Simulation summary

| formula | symmetry | system | method | result | observed |
|---|---|---|---|---|---|
| Pb4CI4 | I4/mmm | cell parameters taken from Ca4CI4 | r2SCAN | density of states within about 0.2 eV of the Fermi level 0.283 states/eV per atom | - |
| BiAuNAs | R3m | at 3 GPa | PBEsol | volume 20.6 Å³ per atom | - |
| hcp Cu | P63/mmc | - | PBE | volume 12.2 Å³ per atom | Cu (Fm-3m): volume 11.79 Å³/atom (293 K, diffraction) |
| CuSnZn2O4 | C2/m | +0.75% biaxial strain parallel to (001) | PET-OMat-S (machine-learned potential) | energy relative to the unstrained cell 0.625 meV/atom; mean in-plane stress, positive in tension 0.981 GPa | - |